HSE06 run on orthorhombic thulium orthoferrite (remark: in its own antiferromagnetic order; 4f moments left out) finished: magnetization M = 0.00 Bohr magnetons per atom
r²SCAN run on hexagonal gallium(II) sulfide finished: binding energy per atom relative to free atoms = 3.67 eV/atom
r²SCAN+D4 run on monazite-type samarium phosphate finished: formation energy = -3.32 eV/atom; vs experiment: formation enthalpy -1966 kJ/mol (monazite, powder, 298.15 K, high temperature drop solution calorimetry)
PBE+D3 run on Cs4Ge(P2Se6)2 (#29) finished: formation energy = -0.56 eV/atom
vdW-DF2 run on Bi12TiO20 (#197) finished: shear modulus (isotropic average) = 25.5 GPa, Young's modulus (isotropic average) = 65.0 GPa, isotropic transverse contraction ratio = 0.275, second-order elastic constant C11 = 99.0 GPa, second-order elastic constant C12 = 22.7 GPa, second-order elastic constant C13 = 22.7 GPa; vs experiment: C11 112 GPa (295 K, piezoelectric resonance), C12 26 GPa (295 K, piezoelectric resonance)
LDA run on TlAgTe2 (#119) finished: length of lattice vector a = 3.349 angstrom, cell parameter along the c axis = 19.142 angstrom; vs experiment: a = 3.92, c = 15.22 Å (298 K)
LC-ωPBE run on Ba5In4Te4S7 (#44), r2SCAN+rVV10 optimized structure finished: calculated Eg = 6.60 eV; vs experiment: band gap 2.13 eV (optical absorption edge)
r²SCAN run on B2 ScRh finished: formation energy = -1.07 eV/atom; vs experiment: formation enthalpy -189 kJ/mol (powder, direct synthesis calorimetry)
HSE06+D3 run on L12 ZrRh3 (#221) finished: Debye characteristic temperature = 495 K; vs experiment: Debye temperature 436 K (calorimetric)
vdW-DF-cx run on palladium cobaltate delafossite finished: incompressibility = 226 GPa; vs experiment: bulk modulus 224 GPa (delafossite, 3rd-order Birch-Murnaghan fit, high-pressure XRD)
HSE06 run on PbCuAsS3 (Pmn21) finished: formation energy = -0.38 eV/atom
r²SCAN run on Na2W2O7 (sodium ditungstate) (#64) (remark: of the electrons alone, at long wavelengths) finished: optical index n = 1.76, double refraction = 0.200
PBEsol run on monazite cerium phosphate finished: Ce spin moment = 0.93 Bohr magnetons
r²SCANh run on calcium magnesium orthosilicate olivine finished: shear modulus (isotropic average) = 60.3 GPa, Young's modulus (isotropic average) = 154 GPa, isotropic transverse contraction ratio = 0.273, second-order elastic constant C11 = 159 GPa, second-order elastic constant C12 = 81.7 GPa, second-order elastic constant C13 = 62.4 GPa; vs experiment: shear modulus 55.2 GPa (monticellite (olivine), single crystal, 298 K, isotropic average)
r²SCAN+rVV10 run on sillenite Bi12GeO20 finished: formation energy = -1.43 eV/atom
r²SCAN run on Mn2Mo3O8 (#186) finished: formation energy = -2.12 eV/atom
OFR2 run on C15 TaV2 finished: incompressibility = 212 GPa; vs experiment: bulk modulus 194 GPa (C15, 298 K)
r²SCAN+U run on CaTi2O4-type magnesium chromite finished: volume = 9.4 Å^3/atom; vs experiment: MgCr2O4 (Fd-3m): volume 10.33 Å³/atom (diffraction)
vdW-DF2 run on L12 ScPt3 finished: magnetization M = 0.00 Bohr magnetons per atom
rVV10 run on NaCl-type lithium hydride finished: incompressibility = 36 GPa; vs experiment: bulk modulus 31.5 GPa (single crystal, 298 K, 7Li isotope, adiabatic)
optB88-vdW run on eta-Ti4Ni2O finished: formation energy = -1.16 eV/atom
r²SCAN+D3 run on orthorhombic lithium gallium selenide finished: volume = 22.9 Å^3/atom; vs experiment: volume 22.98 Å³/atom (diffraction)
vdW-DF3-opt2 run on TmNi2B2C (I4/mmm) finished: longitudinal wave velocity vl = 5.96 km/s, vT = 3.01 km/s, Debye characteristic temperature = 453 K; vs experiment: TmNi2B2C (phase not stated): Debye temperature 320 K (1.5 to 400 K, calorimetric, specific heat)
r²SCAN+U with independent particles and HSE06's gap, at long wavelengths run on NiTa2O6 (P42/mnm), on the r2SCAN+U structure finished: optical index n = 2.19, double refraction = 0.0856